Fe(OH)2Cl·H2O (space group P1, no. 1); r²SCAN+rVV10; atomic volume: 10 Å³/atom
Pb2HfTiO6 (space group Pmm2, no. 25); HSE; atomic volume: 14 Å³/atom
CoIn3 (space group P4_2/mnm, no. 136); r²SCAN; atomic volume: 20 Å³/atom; vs expt.: volume = 20.68 Å³/atom (diffraction)
YRh2Si2 (space group Fmmm, no. 69), no spin; GGA-PBE; atomic volume: 17 Å³/atom